Ba3Fe8Ge2As6 (space group Amm2) | PBE | largest atomic moment: 2.03 μB | magnetisation: 0.00 T | size of the spin polarisation at Fermi level: 0.0 % | lead of parallel spins over the best other order: -35 meV per magnetic atom
antifluorite Ag₂Te (space group No. 225) | r2SCAN+rVV10 | volume: 25 Å³/atom [expt.: Ag2Te (P21/c): volume = 22.58 Å³/atom (295 K, diffraction)]